formula; space group; system; theory; remark; result; measured
ZrO2I2; P-1; -; LDA; doubtful; electron effective mass 2.13 electron masses; -
MgH6Cu3O6Cl2; P-3m1; -; HLE17; -; largest spin moment on one atom 0.587 μB; -
(010)-oriented ScZr2Au6 surface; C2/m; 23.0 Å thick; HSE06; -; work function 4.50 eV; -
SrN; C2/m; -; LDA; -; density of states within about 0.2 eV of the Fermi level 0.527 states/eV per atom; -
Mg2Sc2MnS6; -; (110)-oriented slab, roughly 10 angstroms thick, using the ordered phase's crystallographic axes, outermost sulfur atoms replaced by selenium; HSE06; -; electron affinity 3.72 eV; -
In5GaAs3Sb3; Pmm2; Sn substituting for In (Sn_{In}) (site 5 of 5), 1/10 substitution; LDA; doubtful: it includes the strain energy of another functional's geometry; substitution energy 0.73 eV; -
(010)-oriented Au2Ag12In5 surface; C2/m; 7.7 Å thick; PBEsol; -; work function 4.47 eV; -
MnCoNiSe3; -; P substituting for Se (P_{Se}) (next to 2 Mn and 3 Ni) in a sheet, 1/18 substitution; r2SCAN; doubtful: the cells may be in different spin or electronic states, so their differences needn't come from the stated change; work function 5.20 eV; -
scheelite-type ScVO4; I41/a; Ni substituting for Sc, 1 in 10; r2SCAN; -; "net spin moment of the cell 3 μB; largest spin moment on one atom 1.993 μB"; -
(110)-oriented Cs3IrH6 surface; Fm-3m; 12.7 Å thick; HSE06; -; electron affinity 1.20 eV; -
triuranium silicide (U3Si); I4/mcm; (101) facet, 7.3 Å thick; HSE03; -; work function 3.38 eV; -
Ba5Pd2Bi; Fmmm; neutral Pd interstitial, 32-atom cell; BLYP; -; density of states within about 0.4 eV of the Fermi level 0.727 states/eV per atom; -
Fe7Ir; I4/mmm; neutral Fe vacancy (site 3 of 3), 32-atom cell; PBEsol; -; "density of states within about 0.4 eV of the Fermi level 0.995 states/eV per atom; spin polarisation near the Fermi level 13.41 %; net spin moment of the cell 65.72 μB; largest spin moment on one atom 2.489 μB"; -
WSSe; Pmma; freestanding sheet, 4-layer slab; HSE06+D3(BJ); -; "calculated smallest direct gap 1.926 eV; hole mass (harmonic mean over directions) 0.727 m_e"; WSSe (alloy, P63/mmc): optical gap = 1.77 eV (1 layer, micro-photoluminescence peak)
ZrSe2I2; C2/m; freestanding sheet, 2-layer slab; LDA; -; ionization energy 5.89 eV; -
ordered RhIn0.125Ga0.125Al0.75; I4/mmm; -; PBEsol; -; volume 13.6 Å³ per atom; -
Ru2Co; P-6m2; (11-20) surface, 7.9 Å film; HSEsol; -; calculated band gap 0.00 eV; -
(110)-oriented CaY3Bi4 surface; P2/c; 11.2 Å thick; r²SCAN+SOC; doubtful: it includes the strain energy of another functional's geometry; surface energy 0.74 J/m²; -
Cu3AsS4; Pmn21; B substituting for As, 1 in 4; PBEsol; -; density of states within about 0.4 eV of the Fermi level 0.375 states/eV per atom; -
NiIrCu12; P-1; -; MACE-MPA-0 (machine-learned potential); -; "transverse speed of sound in a polycrystal 2.296 km/s; elastic Debye temperature 333.8 K"; -
HfPd2Au; P4/mmm; -; PBEsol; without LO-TO splitting; highest zone-center phonon 198 cm⁻¹; -
CoPt2Ni4; -; (100)-oriented slab, roughly 8 angstroms thick, using the ordered phase's crystallographic axes, outermost platinum atoms replaced by gold; HSE06; doubtful; work function 4.56 eV; -
Ga6AlBAs8; Pm; -; HSE06; -; "calculated widest gap near the Fermi level 0.995 eV; calculated gap between filled and empty levels 0.995 eV"; -
ordered Mg0.75Hg0.25Te0.75Se0.25; R3m; -; MS2; doubtful: it includes the strain energy of another functional's geometry; formation energy -0.82 eV per atom; -